Computed values

[r2SCAN meta-GGA] Ag2F7InMg weberite, (013) facet, terminated by 3 F over Ag3In, from the bulk band edges: ionisation energy = 6.37 eV
[r2SCAN meta-GGA] HgS4Zn3 [Pmn2_1], (110) facet, terminated by HgS over ZnS, from the bulk band edges: ionisation energy = 6.04 eV
[r2SCAN meta-GGA] CaF4Sr [R-3m], (01-15) facet, terminated by F over Ca, from the bulk band edges: ionisation energy = 7.74 eV
[HSE06 hybrid DFT] CN6Si4Y2 [P2_1/c], (001) facet, terminated by a half-occupied layer of N over N, from the bulk band edges: ionisation energy = 5.82 eV
[HSE06 hybrid DFT] EuMo2O8Tl [P4/nnc], (201) facet, terminated by O (out of Mo2O2) over Tl (out of TlEu), O, a half-occupied layer of Mo2O2, O, O, Eu (out of TlEu), O, O, O, Mo2O (out of Mo2O2) and O, from the bulk band edges: ionisation energy = 8.09 eV
[HSE06 hybrid DFT] La2ScCrS6 [P21/c], (10-1) surface, ending in S over S and S, from the bulk band edges: ionisation energy = 6.13 eV
[r2SCAN meta-GGA] MgSSeZn [R3m], (10-14) facet, terminated by Mg over SeS, from the bulk band edges: ionisation energy = 5.65 eV
[HSE06 hybrid DFT] La5Si3O13 [P63/m], (10-10) surface, ending in half a plane of O over La, from the bulk band edges: ionisation energy = 2.05 eV
[HSE06 hybrid DFT] tetragonal SrSnO3 [I4/mcm], (001) surface, ending in SnO2 over SrO, from the bulk band edges: ionisation energy = 6.61 eV; vs measured: SrSnO3 (Pnma): ionisation energy = 8.024 eV (film, 11 nm, in situ UPS)
[r2SCAN+U+rVV10] CsNiI3 [P63/mmc], (10-11) surface, ending in half a plane of I over Ni, from the bulk band edges: ionisation energy = 6.51 eV
[r2SCAN+rVV10] CsS4SiTm [P2_12_12_1], (011) facet, terminated by S (out of 3 S) over a half-occupied layer of Tm, S, Si, 2 S (out of 3 S) and Cs, from the bulk band edges (remark: 4f levels left out): ionisation energy = 6.04 eV
[r2SCAN meta-GGA] F6SnZn [R-3], (0001) facet, terminated by a half-occupied layer of Zn over 3 F, from the bulk band edges: ionisation energy = 10.67 eV
[HSE06 hybrid DFT] TlPbI3 [Cmcm], (001) surface, ending in half a plane of TlI over I, from the bulk band edges: ionisation energy = 6.29 eV
[r2SCAN meta-GGA] orthorhombic BaS3V [Cmc2_1], (010) facet, terminated by S over Ba, from the bulk band edges: ionisation energy = 3.98 eV
[r2SCAN meta-GGA] GaAlP2 [R3m], (11-20) surface, ending in GaAlP2 over GaAlP2, from the bulk band edges: ionisation energy = 5.73 eV
[r2SCAN meta-GGA] AgScCr2O8·2H2O [P-1], (01-1) surface, ending in H over half a plane of Ag and OH, from the bulk band edges: ionisation energy = 6.22 eV